Calculated properties

## cubic bismuth trichloride (BiCl3) in #221
PET-MAD-S 1.6 (machine-learned potential) results
volume per atom: 39.4 A^3/atom
observed: BiCl3 (Pna21): volume = 27.58 Å³/atom (diffraction)

## ordered Zr0.5Ti0.5O2, (001)-oriented slab, ~8 Å thick ({001} of the parent tetragonal lattice), outermost O replaced by S
DFT-PBE results
mean nearest-neighbour (NN) spacing: 2.047 Å
distance between the outermost atomic planes: 7.821 Å
first-neighbor distance from a substitutional site to the film's host atoms: 2.280 Å

## ilmenite nickel titanium oxide in #148, (0001) slab, slab thickness = 9.0 Å
DFT-PBEsol results
WF: 5.41 eV

## trigonal ordered Sc0.25In0.25Al0.5N in #156, neutral indium on the scandium site (In_Sc), periodic cell with 32 atoms
DFT (LDA) results
calculated width of the largest electronic gap close to EF: 1.433 eV
calculated energy gap between occupied and unoccupied states: 1.433 eV

## antifluorite magnesium germanide
DFT-PBEsol results
unit-cell edge length a: 6.363 Å
observed: a = 6.391 Å (fluorite or antifluorite)

## GeSi2O6 in C2
DFT-r2SCAN results
unit-cell edge length a: 8.650 Å
b: 4.904 Å
lattice constant c: 5.496 Å

## monoclinic Ga3 Se1 Te2 in #12
PBE+D3(BJ) results
formation energy per atom: -0.39 eV/atom

## monoclinic Bi1 In1 Se3 in #12
PBE+D3(BJ) results
volume per atom: 26.6 A^3/atom

## HfZrSe4 in P-3m1, Sc substituting for Hf, under +1.5% of biaxial strain in the (0001) plane, 1 in 4
rev-vdW-DF2 results
unit-cell edge length a: 3.784 Å
lattice constant c: 12.12 Å
mean dopant-site bond length (CN = 6): 2.699 Å
atomic volume change ΔΩ/Ω0: -1.006 %

## L12 Fe3Pt, (111) slab, slab thickness = 4.2 Å
DFT-PBE results
WF: 4.52 eV

## AlSb in F-43m, (110) surface, 10.8 Å film
DFT-HSE06 results
ionization energy: 5.28 eV
observed: ionisation energy = 5.22 eV (single crystal, (110) face, 2e+17 carriers per cm³, 300 K, p-type, photoemission threshold)

## R8 Si in R-3, (10-10) surface, 8.9 Å film, hydrogen-capped
PW91 results
remark: doubtful: it includes the strain energy of another functional's geometry
surface energy γ relative to the bulk crystal and gas-phase H2: -0.033 J/m2

## β-gallium(II) selenide in #194
MS2 results
remark: doubtful: it includes the strain energy of another functional's geometry
formation energy per atom: -0.58 eV/atom
observed: GaSe (phase not stated): formation enthalpy = -145 kJ/mol (single crystal, 298.15 K, combustion and synthesis calorimetry)

## Sc3InN4 in Pm-3m, neutral In vacancy, 32-atom cell
B3LYP+D3(BJ)-ATM results
remark: doubtful
calculated width of the largest electronic gap close to EF: 0.826 eV
net spin magnetization integrated over the cell: 0.500 μ_B
largest on-site spin moment: 0.058 μ_B

## rhombohedral iron palladium (FePd) in #166, (10-10) slab, slab thickness = 3.9 Å
DFT-PBEsol results
surface energy σ: 2.00 J/m2

## trigonal As3 Ga1 In2 in #156
DFT-PBEsol results
unit-cell edge length a: 4.204 Å
lattice constant c: 10.33 Å
ρ_calc: 5.504 g/cc
mean nearest-neighbour (NN) spacing: 2.541 Å
shortest nearest-neighbor distance: 2.450 Å

## orthorhombic Fe1 Ge1 Mn2 in #40
DFT (LDA) results
N(E) within ~0.2 eV of EF: 0.884 states/eV per atom
spin polarization P close to the Fermi level: 17.98 %
largest on-site spin moment: 2.025 μ_B

## monoclinic Ge6 Pb1 Si4 Sn1 in #8
DFT-PBE results
volume per atom: 24.8 A^3/atom

## NiAs-type CrSb in P63/mmc, (11-20) surface, 8.0 Å film
DFT-PBE results
surface energy σ: 1.02 J/m2

## Ni2AuInBi in P3m1, neutral Bi-on-Ni antisite (next to 3 Au, 3 Bi, 2 In and 3 Ni), 30-atom cell
DFT-PBEsol results
average outward displacement of the defect's nearest neighbors: 0.167 Å
maximum displacement of a host atom from its unrelaxed position: 0.424 Å

## marcasite-type FeSe2 in Pnnm, (010) surface, 14.5 Å film
r2SCAN+rVV10 results
remark: doubtful: it includes the strain energy of another functional's geometry
surface energy σ: 1.35 J/m2

## rhombohedral Au1 Sb1 Te2 in #160, (11-20) slab, slab thickness = 8.3 Å
DFT-PBEsol results
mean nearest-neighbour (NN) spacing: 2.731 Å
height difference between the highest and lowest nuclei in the film: 7.848 Å
shortest nearest-neighbor distance: 2.583 Å

## tetragonal Al3 As2 Bi1 in #119
DFT-PBEsol results
volume per atom: 25.6 A^3/atom

## spinel ZnCr2Se4
DFT-PBE results
volume per atom: 21.2 A^3/atom

## Ga2TeSe in R3m, sheet, 3 layers
DFT (LDA) results
remark: doubtful
conduction band minimum below the vacuum level: 4.07 eV

## cubic O1 Se1 Zr1 in #198, (001) slab, slab thickness = 11.6 Å
HSE03 results
calculated minimum direct band gap: 2.241 eV

## monoclinic Ge2 Pd1 Pt3 Si2 in #6
MACE-MPA-0 (machine-learned potential) results
formation energy per atom: -0.57 eV/atom

## rock-salt LiBr in Fm-3m, (001) surface, 8.3 Å film
DFT-r2SCAN results
ionization energy: 6.91 eV

## trigonal ordered In0.5Al0.5Sb0.5As0.5 in #156
DFT-r2SCAN results
unit-cell edge length a: 4.316 Å
lattice constant c: 21.47 Å

## MgPbC2N4 in C2/m, neutral Mg vacancy, 32-atom cell
DFT-PBE results
average outward displacement of the defect's nearest neighbors: 0.309 Å
maximum displacement of a host atom from its unrelaxed position: 0.337 Å

## Ti2AlAs in Imm2, (100) surface, 3.4 Å film
DFT-PBE results
calculated band gap: 0.00 eV

## L12 Cu3Au in #221, (111) slab, slab thickness = 8.6 Å
optB86b-vdW results
remark: doubtful: the k-mesh, or the interpolation on it, may be too coarse
WF: 5.08 eV